## Al₃In₃PAs₅ (Cm, monoclinic)
GGA-PBEsol results
ΔHf: -0.31 eV atom⁻¹

## intermetallic AlRhCo₂ (R3̄m, rhombohedral)
RPBE results
remark: doubtful: it includes the strain energy of another functional's geometry
ΔHf: -0.03 eV atom⁻¹

## bismuth tantalum sulfide BiTaS₄ (P6̄m2, hexagonal)
PET-OMAD-S (machine-learned potential) results
remark: doubtful: it includes the strain energy of another functional's geometry
ΔHf: -0.43 eV atom⁻¹

## tantalum iridium oxide TaIrO₄ (Cmmm, orthorhombic)
GGA-PBE results
ΔHf: -1.77 eV atom⁻¹

## cobalt silicide CoSi (P6₃/mmc, hexagonal)
GGA-PBEsol results
ΔHf: -0.46 eV atom⁻¹
measured: CoSi (P213): formation enthalpy -100.3 kJ/mol

## Y2HfZrO7 (Cm)
r²SCAN results
ΔHf: -3.69 eV atom⁻¹

## lithium cobalt phosphide LiCo₆P₄ (P6̄m2, hexagonal)
GGA-PBE results
ΔHf: -0.66 eV atom⁻¹

## Bi2Sb2Se3Te3 (Cm)
PBE+D3(BJ) results
ΔHf: -0.24 eV atom⁻¹

## AgMgHBr2 (Pmmm)
GGA-PBEsol results
ΔHf: -0.57 eV atom⁻¹

## NbMoSe4 (P21/m)
rev-vdW-DF2 results
remark: doubtful: it includes the strain energy of another functional's geometry
ΔHf: -0.68 eV atom⁻¹

## strontium calcium fluoride SrCaF₄ (R3̄m, rhombohedral)
PW91 results
remark: doubtful: it includes the strain energy of another functional's geometry
ΔHf: -3.97 eV atom⁻¹

## ZnSiN₂ (P6̄m2, hexagonal)
GGA-PBE results
ΔHf: 0.32 eV atom⁻¹

## cadmium chromium silicide CdCrSi (C2, monoclinic)
SCAN results
remark: doubtful: it includes the strain energy of another functional's geometry
ΔHf: 0.25 eV atom⁻¹

## BeO (F-43m)
r²SCAN results
remark: doubtful: it includes the strain energy of another functional's geometry
ΔHf: -2.92 eV atom⁻¹
measured: BeO (P63mc): formation enthalpy -610.9 kJ/mol, or -3.166 eV/atom (298 K)

## intermetallic LaCo₂Ga (Pnma, orthorhombic)
GGA-PBE results
ΔHf: -0.21 eV atom⁻¹

## barium cerium titanium oxide Ba₂CeTiO₆ (P4/mmm, tetragonal)
MACE-MPA-0 (machine-learned potential) results
ΔHf: -3.21 eV atom⁻¹

## cubic perovskite NbKO₃
optB88-vdW results
ΔHf: -2.88 eV atom⁻¹
measured: NbKO3 (orthorhombic perovskite, Amm2): formation enthalpy -1336 kJ/mol (powder, 298 K, oxide melt solution calorimetry with thermochemical cycle)

## hexagonal Ni2In (P63/mmc)
GGA-PBEsol results
ΔHf: -0.05 eV atom⁻¹

## zinc gallium aluminum selenide ZnGaAlSe₄ (I4̄, tetragonal)
r²SCAN results
ΔHf: -0.88 eV atom⁻¹

## Zn₃CdS₃Se (P3m1, trigonal)
PET-OMat-S (machine-learned potential) results
ΔHf: -0.73 eV atom⁻¹

## silver copper palladium germanide AgCuPdGe (F4̄3m, cubic)
LDA results
remark: doubtful: it includes the strain energy of another functional's geometry
ΔHf: -0.08 eV atom⁻¹

## potassium lanthanum yttrium telluride K₂LaYTe₄ (C2/m, monoclinic)
vdW-DF-cx results
remark: doubtful: it includes the strain energy of another functional's geometry
ΔHf: -1.47 eV atom⁻¹

## niobium oxide Nb₂O₅ (Pmmn, orthorhombic)
GGA-PBE results
ΔHf: -2.63 eV atom⁻¹
measured: Nb2O5 (phase not stated): formation enthalpy -1903.3 kJ/mol

## Ge2Al2Te5 (P-3m1)
LDA results
ΔHf: -0.24 eV atom⁻¹